Computed values

Task: estimate the PBEsol result for HfZrO<sub>4</sub> (P-4m2) (+1% biaxial strain parallel to (001)).
Answer: calculated band gap 4.01 eV

Q: What does r2SCAN give for 3C-GeC (+1.2% uniaxial deformation along [111])?
A: The calculated band gap is 1.86 eV.

Measurements on unstrained TaN (ε, hexagonal B35) find a band gap of 0 eV (a metal, no gap).
Q: What does PBEsol give for TaN (P6<sub>3</sub>/mmc) (-4.5% biaxial strain parallel to (0001), zero out-of-plane strain)?
A: The calculated band gap is 0.00 eV.

Q: What does LDA give for InAu<sub>2</sub>As (Pmn2<sub>1</sub>) (lattice fixed to that of Pt<sub>2</sub>InAs)?
A: The calculated band gap is 0.00 eV.

Task: estimate the HSE06@PBE result for HgCdBr<sub>2</sub>I<sub>2</sub> (P-4m2).
Answer: calculated band gap 2.13 eV

As measured, Ta2O5 (phase not stated) has a band gap of 4.0 eV (n-type).
Task: estimate the PBEsol result for B-Ta<sub>2</sub>O<sub>5</sub> (C2/c) (at a pressure of 6 GPa).
Answer: calculated band gap 3.22 eV

Q: What does GLLB-SC give for Ga<sub>2</sub>InYO<sub>6</sub> (Cm) (+2.4% uniaxial deformation along [100])?
A: The calculated band gap is 4.14 eV.

Experimentally, Mg0.5Zn0.5O (alloy) has a band gap of 4.5 eV (film).
Task: estimate the LDA+U result for ZnMgO<sub>2</sub> (R-3m).
Answer: calculated band gap 2.75 eV

Q: What does r2SCAN+rVV10 give for IrPt (R-3m) (+3% biaxial strain in the (10-10) plane)?
A: The calculated band gap is 0.00 eV.

Experiment gives Al2SiO5 (Pnma) a band gap of 9.1 eV (single crystal, XPS valence edge plus core-level electron energy loss onset).
Q: What does r2SCAN give for Al2SiO5 (Cmcm)?
A: The calculated band gap is 6.58 eV.

Q: What does HSEsol give for Pb<sub>2</sub>MgTeO<sub>6</sub> (Fm-3m)?
A: The calculated band gap is 3.92 eV.

Task: estimate the GLLB-SC result for TaSbO<sub>5</sub> (Pm) (ε = +3.6% along [010], all other strain components zero).
Answer: calculated band gap 2.36 eV

In experiments on ZrSi (phase not stated), the band gap is 0 eV (metallic, no gap).
Task: estimate the vdW-DF-cx result for ZrSi (Cmmm).
Answer: calculated band gap 0.00 eV

Q: What does WC give for Zr2TaCo3 (Cm)?
A: The calculated band gap is 0.00 eV.

As measured, WLi2O4 (R-3) has an optical gap of 3.5 eV (indirect allowed Tauc fit, UV-Vis Kubelka-Munk Tauc plot).
Task: estimate the HSE06@PBE result for WLi<sub>2</sub>O<sub>4</sub> (Fd-3m).
Answer: calculated band gap 6.54 eV

Experiment gives unstrained ScN (rock salt, Fm-3m) a band gap of 1.2 eV (ARPES).
Task: estimate the HSE06 result for rock salt ScN (-2.25% biaxial strain parallel to (001)).
Answer: calculated band gap 0.80 eV

Q: What does PBE give for In<sub>8</sub>Zr (I4/mmm)?
A: The calculated band gap is 0.00 eV.

Q: What does r2SCAN give for LaVZn2 (P4/mmm) (remark: not the ground state)?
A: The calculated band gap is 0.00 eV.

Q: What does r2SCAN give for a 2D slab of MoS<sub>2</sub>?
A: The calculated band gap is 1.69 eV.

Task: estimate the r2SCAN result for AlYO<sub>3</sub> (Cm).
Answer: calculated band gap 2.82 eV

Task: estimate the SCAN result for ZnRe<sub>2</sub> (I4/mmm).
Answer: calculated band gap 0.00 eV

In experiments on ZnO (P63mc), the band gap is 3.37 eV (powder, 10 K, photoluminescence).
Task: estimate the PBEsol0 result for wurtzite ZnO.
Answer: calculated band gap 3.11 eV

Task: estimate the AM05 result for CdCu (Pm-3m) (lattice fixed to that of CuZn).
Answer: calculated band gap 0.00 eV

Task: estimate the HSE06@PBE result for Zr<sub>3</sub>HfO<sub>8</sub> (I-42m).
Answer: calculated band gap 6.19 eV

Q: What does PBE give for Sn<sub>2</sub>GeTe<sub>3</sub> (P-3m1) (+2% biaxial strain parallel to (11-20), zero out-of-plane strain) (remark: doubtful: the gap is so narrow that the bands may be crossed or inverted)?
A: The calculated band gap is 0.11 eV.

In the lab, TiZrO4 (alloy, Pbcn) shows a band gap of 3.65 eV (diffuse reflectance at room temperature).
Task: estimate the PBEsol+U+D3(BJ)-ATM result for TiZrO<sub>4</sub> (Pmmn).
Answer: calculated band gap 2.62 eV

Q: What does PBE give for Zn<sub>5</sub>S<sub>3</sub>SeTe (R3m) (-2.4% biaxial strain parallel to (0001)) (remark: doubtful: the gap is so narrow that the bands may be crossed or inverted)?
A: The calculated band gap is 0.08 eV.

Q: What does MS2 give for SbNbS<sub>4</sub> (P-6m2)?
A: The calculated band gap is 0.00 eV.

Task: estimate the PBEsol result for AlCd<sub>2</sub>Ca<sub>2</sub>As (P-6) (+0.5% biaxial strain parallel to (0001)).
Answer: calculated band gap 0.00 eV

Experimentally, BeS (F-43m) has a band gap of 5.5 eV.
Q: What does GW (G0W0@LDA) give for wurtzite BeS (P6<sub>3</sub>mc)?
A: The calculated band gap is 5.21 eV.

Task: estimate the GW (G0W0@PBE) result for ScGaO<sub>3</sub> (P3m1).
Answer: calculated band gap 3.21 eV

Q: What does HSE06@PBE give for GeSi<sub>3</sub>O<sub>8</sub> (C2) (-0.75% biaxial strain parallel to (001))?
A: The calculated band gap is 6.60 eV.